{"compound": "Ti5Sn", "space_group": "Cmmm", "method": "PBEsol", "formation energy [eV atom⁻¹]": -0.22}
{"compound": "PbGe4", "space_group": "No. 44", "method": "LDA", "N(E) within ~0.4 eV of E_F [states/eV per atom]": 0.116}
{"compound": "Ca2GeS4 (001) surface", "space_group": "No. 70", "system": "3.8 Å thick", "method": "r2SCAN+D3(BJ)", "IP [eV]": 6.20}
{"compound": "Ti5Pt3", "space_group": "Cmmm", "system": "Pd substituting for Pt (next to 4 Pt and 8 Ti), 1 in 12", "method": "r2SCAN", "N(E) within ~0.4 eV of E_F [states/eV per atom]": 1.166}
{"compound": "Li2TeF6", "space_group": "No. 162", "method": "PET-MAD-S 1.6 (machine-learned potential)", "remark": "without LO-TO splitting", "highest phonon wavenumber at q = 0 (without LO–TO splitting) [cm-1]": 513}
{"compound": "FeB-type hafnium monosilicide", "system": "neutral vacancy on the Si sublattice, in the silicon-rich limit, using a cell of 32 atoms", "method": "PET-MAD-S 1.6 (machine-learned potential)", "energy of formation [eV]": 2.25}
{"compound": "AuAgIn4", "space_group": "No. 123", "system": "Cd-for-Ag substitution, 1 out of 4", "method": "HSE06", "remark": "doubtful", "N(E) within ~0.4 eV of E_F [states/eV per atom]": 0.302}
{"compound": "Sc5Pd2Au", "space_group": "No. 140", "system": "Zr-for-Sc substitution (12-fold site), 1 out of 20", "method": "AM05", "remark": "doubtful: it includes the strain energy of another functional's geometry", "ΔE_sub [eV]": 0.45}
{"compound": "Ni5Si2", "space_group": "No. 66", "method": "r2SCAN", "lattice parameter a [Å]": 5.655, "lattice parameter b [Å]": 11.02, "unit-cell edge length c [Å]": 4.866, "ρ_calc [g/cm^3]": 7.660, "mean NN distance [Å]": 2.272, "smallest interatomic separation [Å]": 2.246, "experiment": "Ni5Si2 (hexagonal, P321): density = 7.58 g/cm³"}
{"compound": "ZrCuGaGe", "space_group": "No. 129", "system": "Zn-for-Cu substitution, 1 out of 8", "method": "PBEsol", "ΔE_sub [eV]": 0.00}
{"compound": "ZrP2O6F2", "space_group": "No. 164", "method": "HSEsol", "calculated E_gap [eV]": 6.02}
{"compound": "NaZnSO4F", "space_group": "No. 15", "system": "Cl-for-O substitution (site 2 of 2), 1 out of 16", "method": "HSE06", "ΔE_sub [eV]": 3.19}
{"compound": "Cs2TaI6", "space_group": "No. 225", "system": "S-for-I substitution, 1 out of 24", "method": "r2SCAN", "lattice parameter a [Å]": 11.64, "average distance from the dopant atom to the nearest neighboring atom [Å]": 2.180, "volumetric strain based on volume per atom [%]": -0.620}
{"compound": "SrZnBiSb", "space_group": "No. 139", "method": "SG4", "remark": "doubtful: it includes the strain energy of another functional's geometry", "formation energy [eV atom⁻¹]": -0.52}
{"compound": "Hf4AlGe7", "space_group": "No. 5", "system": "neutral vacancy on the Hf sublattice (next to 2 Al and 8 Ge), 48-atom simulation cell, with respect to the elemental phases", "method": "PET-MAD-S 1.6 (machine-learned potential)", "energy of formation [eV]": 2.37}
{"compound": "Co2Pt4Ni3", "space_group": "No. 12", "method": "MACE-MPA-0 (machine-learned potential)", "Voigt–Reuss–Hill shear modulus [GPa]": 76.33, "Young's modulus E in the Hill approximation [GPa]": 205.2, "Hill-averaged Poisson ratio": 0.344, "polycrystalline longitudinal elastic wave velocity v_l [km/s]": 4.658, "shear sound speed (polycrystalline) [km/s]": 2.270, "Debye temperature Θ_D from the average sound velocity [K]": 319.8}
{"compound": "Ta4CN", "space_group": "No. 12", "system": "neutral interstitial N, 36-atom simulation cell, with respect to the elemental phases", "method": "SG4", "remark": "doubtful: it includes the strain energy of another functional's geometry", "energy of formation [eV]": -1.28}
{"compound": "Sc4CSn2 (001) surface", "space_group": "No. 139", "system": "7.4 Å thick", "method": "HSE06", "calculated E_gap [eV]": 0.55}
{"compound": "TiVRu", "space_group": "No. 107", "system": "W-for-Ti substitution, 1 out of 9", "method": "r2SCAN+SOC", "N(E) within ~0.4 eV of E_F [states/eV per atom]": 0.490}
{"compound": "NbRh3", "space_group": "No. 221", "method": "MACE-MPA-0 (machine-learned potential)", "mean atomic volume [Å³/atom]": 15.0, "experiment": "volume = 14.43 Å³/atom (diffraction)"}
{"compound": "Rh3Ga2Al2 (0001) surface", "space_group": "No. 166", "system": "13.5 Å thick", "method": "r2SCAN+SOC", "work function Φ [eV]": 4.76}
{"compound": "Cu2HfSSe2", "space_group": "No. 12", "method": "HSE06", "formation energy [eV atom⁻¹]": -0.95}
{"compound": "MoSnSe4", "space_group": "No. 59", "method": "PBEsol", "N(E) within ~0.4 eV of E_F [states/eV per atom]": 0.461}
{"compound": "Y2Hf2Ir3", "space_group": "R-3m", "system": "(10-11) surface, 11.7 Å film", "method": "HSE06", "remark": "doubtful: it includes the strain energy of another functional's geometry", "γ_surf [J m-2]": 1.99}
{"compound": "tantalum (0001) surface", "space_group": "No. 194", "system": "5.0 Å thick", "method": "PBEsol", "N(E) within ~0.2 eV of E_F [states/eV per atom]": 1.746}
{"compound": "Al5N4As", "space_group": "No. 8", "system": "Si-for-Al substitution (next to 4 N), 1 out of 15", "method": "HSE06", "ΔE_sub [eV]": 1.61}
{"compound": "6H-ZnS", "space_group": "P63mc", "system": "Ni substituting for Zn (site 2 of 3), 1 in 18", "method": "PBE0", "remark": "doubtful: the k-mesh, or the interpolation on it, may be too coarse", "calculated largest eigenvalue gap in the neighborhood of the Fermi level [eV]": 1.189, "calculated HOMO-LUMO gap [eV]": 0.000, "experiment": "undoped ZnS (6H, P63mc): band gap = 3.84 eV"}
{"compound": "Mg2Cd2ZnS3Se2", "space_group": "No. 8", "method": "PET-OMAD-S (machine-learned potential)", "formation energy [eV atom⁻¹]": -0.91}
{"compound": "Bi2SbTe (10-10) surface", "space_group": "No. 166", "system": "4.0 Å thick", "method": "PBEsol", "work function Φ [eV]": 4.60}
{"compound": "NaCdAs (010) surface", "space_group": "No. 62", "system": "8.9 Å thick", "method": "HSE06", "electron affinity χ [eV]": 3.47}
{"compound": "HfNi2B2 (100) surface", "space_group": "No. 139", "system": "6.8 Å thick", "method": "r2SCAN", "N(E) within ~0.2 eV of E_F [states/eV per atom]": 0.949}
{"compound": "NbPtSe2Te2", "system": "free-standing 2D crystal", "method": "rSCAN", "remark": "doubtful", "work function Φ [eV]": 4.57}